Simulation summary

orthorhombic silver iodate [Pbca] | r²SCAN+rVV10 | formation energy: -0.37 eV/atom [experiment: AgIO3 (Pca21): formation enthalpy = -171.1 kJ/mol (298 K)]
orthorhombic GaFeIr2 [Cmcm] | r2SCAN meta-GGA | formation energy: -0.33 eV/atom
monoclinic Ni2MgGeO5 [C2/m] | r²SCAN+U | formation energy: -1.93 eV/atom
cubic Nb2BaKO6 [Fm-3m] | r2SCAN meta-GGA | formation energy: -2.98 eV/atom
triclinic Nb4K2O11 [P-1] | r2SCAN meta-GGA | formation energy: -2.80 eV/atom
orthorhombic MnLiSe2 [Pnnm] | r2SCAN meta-GGA | formation energy: -1.03 eV/atom
SrFe2SiO5 [P63] | r²SCAN+U | formation energy: -2.41 eV/atom
monoclinic Ti3Zn2O8 [P21] | r2SCAN meta-GGA | formation energy: -2.66 eV/atom
triclinic Al3Si4Sb3 [P1] | r²SCAN+rVV10 | formation energy: -0.10 eV/atom
PoBr3 [P-1] | r²SCAN+rVV10 | formation energy: -0.46 eV/atom
ZrMo3N [P4/mmm] | r2SCAN meta-GGA | formation energy: -0.60 eV/atom
CdGa4O4 [P21/c] | r2SCAN meta-GGA | formation energy: -1.49 eV/atom
TcAs4 [Cc] | HSE06 hybrid DFT | formation energy: -0.25 eV/atom
monoclinic Co2LiF6 [C2] | r²SCAN+U | formation energy: -2.45 eV/atom
tetragonal CoNbY [P4/mmm] | r2SCAN meta-GGA | formation energy: 0.11 eV/atom
Sr5P2O2 [P4/nmm] | r2SCAN meta-GGA | formation energy: -1.99 eV/atom
monoclinic NbInZn2N4 [Pc] | r2SCAN meta-GGA | formation energy: -0.49 eV/atom
BaO [P4/nmm] | r2SCAN meta-GGA | formation energy: -2.65 eV/atom [experiment: BaO (Fm-3m): formation enthalpy = -548 kJ/mol (quoted experimental value)]
orthorhombic Ni2La2Te5 [Pbam] | r²SCAN+rVV10 | formation energy: -1.01 eV/atom
cubic Ni3CoFe4 [Im-3m] | r2SCAN meta-GGA | formation energy: -0.02 eV/atom
tetragonal Ga2Ni3Sb4 [I-42m] | r²SCAN+rVV10 | formation energy: -0.07 eV/atom
cubic elpasolite EuNaCs2F6 | r²SCAN+rVV10 | formation energy: -3.45 eV/atom
BaTaNS2 [P4mm] | r²SCAN+rVV10 | formation energy: -1.56 eV/atom
tetragonal rhodium vanadate [P43] | r2SCAN meta-GGA | formation energy: -1.84 eV/atom